DFT results

AgCuCaSr3Sb2 (space group Pm), 2 + 2 superlattice by mBEEF (remark: doubtful: the k-points may have missed a band edge, or a crossing of bands) -> calculated band gap 0.36 eV
ordered Hg0.75Zn0.25Se0.5Te0.5 (space group P3m1) by WC -> calculated band gap 0.00 eV
SnZnS2, sheet, two layers, parallel, S over S by HSE06 -> calculated band gap 0.00 eV
Sc2IrCo (space group Fm-3m) by HSE06 -> calculated band gap 0.00 eV
gold (Au) (space group Im-3m) by rSCAN -> calculated band gap 0.00 eV; vs observed: Au (Fm-3m): band gap = 0 eV (a metal, no gap)
NbMoB4 (niobium molybdenum boride) (space group P6/mmm), 2 + 2 superlattice by HSE06 -> calculated band gap 0.00 eV
ordered ReSSe0.5Te0.5 (space group P3m1) by rev-vdW-DF2 -> calculated band gap 0.00 eV
Te2Se, free-standing 2D crystal, two layers, parallel, Te over Te by LDA (remark: doubtful: a label or description may not fit the structure that was computed) -> calculated band gap 0.39 eV
ordered HfS0.5Se1.25Te0.25 (space group P3m1) by r2SCAN-L -> calculated band gap 0.00 eV
Mg2SnGeO6 (space group Amm2), 2 + 2 superlattice by evGW0@r2SCAN -> calculated band gap 4.79 eV
ordered CaSi0.5Ge0.5O3 (space group R-3m), 2 + 2 superlattice by DD-r2SCANH -> calculated band gap 5.44 eV
MgZnSn2Sb4 (space group P2221), 2 + 2 superlattice by HSE06 -> calculated band gap 0.67 eV
LiNbFeSn intermetallic (space group F-43m) by HSE06 -> calculated band gap 1.20 eV
TaVIr2 intermetallic (space group P4/mmm), 1 + 1 superlattice by TPSS -> calculated band gap 0.00 eV
Hg2ZnTeSe2 (space group Cmc21) by SG4 -> calculated band gap 0.00 eV
ordered Mo0.5W0.5Al5 (space group P312), 1 + 1 superlattice by HSE06 -> calculated band gap 0.00 eV
Rb4CuAgP2 (space group Amm2), 2 + 2 superlattice by HSE06 -> calculated band gap 1.84 eV
CuNiZn2Ge (copper nickel zinc germanide) (space group P2/m), 1 + 1 superlattice by HSE06 -> calculated band gap 0.00 eV
niobium diarsenide (NbAs2) (space group C2/m) by rVV10 -> calculated band gap 0.00 eV; vs observed: band gap = 0 eV (a metal, no gap)
Hf2Ti2In intermetallic (space group Pmmm), 1 + 1 superlattice by PBEsol -> calculated band gap 0.00 eV
Ba2SrMgSe2S2 (space group Pm), 3 + 3 superlattice by PBEsol -> calculated band gap 1.62 eV
TiCo2Pt intermetallic (space group P4/mmm) by HSE06 (remark: doubtful) -> calculated band gap 0.00 eV
SnSiO4 (space group I41/a) by DD-RSH-CAM -> calculated band gap 5.17 eV
KInS2 (space group C2) by HSE06 -> calculated band gap 3.40 eV
MnCrAsP (space group Pm), 1 + 1 superlattice by HSE12 -> calculated band gap 0.00 eV
MnSeS (space group P-3m1), 2 + 2 superlattice by PBEsol+DMFT -> calculated band gap 0.00 eV
Sr2Mg2BiSb (strontium magnesium bismuth antimonide) (space group I4mm), 1 + 1 superlattice by rSCAN -> calculated band gap 0.00 eV
Ba2Au2GaSn intermetallic (space group P21/c), 2 + 2 superlattice by HSE06 -> calculated band gap 0.00 eV
barium metatitanate (BaTiO3) (space group Amm2) by WC -> calculated band gap 2.10 eV; vs observed: BaTiO3 (perovskite): band gap = 3.2 eV (approximate, undoped)
BaCa2Zn2Cd2 (space group R-3m) by r2SCAN+SOC -> calculated band gap 0.00 eV
MgCaSbH (space group P-6m2) by PBEsol -> calculated band gap 0.98 eV
MgAlB4 (magnesium aluminum boride) (space group P6/mmm), 1 + 1 superlattice by OFR2 -> calculated band gap 0.00 eV; vs observed: MgAlB4 (phase not stated): band gap = 0 eV (a metal, no gap)